First-principles data

In the lab, unstrained Al2S3 (P61) shows a band gap of 4.1 eV. We ran rev-vdW-DF2 on trigonal aluminium sulphide (P3m1) (fixed Al2Se3 cell) and found that its computed minimum direct band gap is 2.213 eV.
We ran PBEsol on Ge3Si5 (P-4m2) (+3.6% biaxial strain in the (110) plane, other dimensions held) and found that its computed minimum direct band gap is 0.535 eV.
When rhombohedral Al6Si5 (R-3c) is calculated with DD-RSH-CAM, the computed minimum direct band gap is 1.117 eV.
When CuScO2 (3-layer polytype, R-3m) is measured, the optical gap is 3.88 eV (powder, UV-vis absorption spectra). We ran LDA on 2H-CuScO2 and found that its computed minimum direct band gap is 2.429 eV.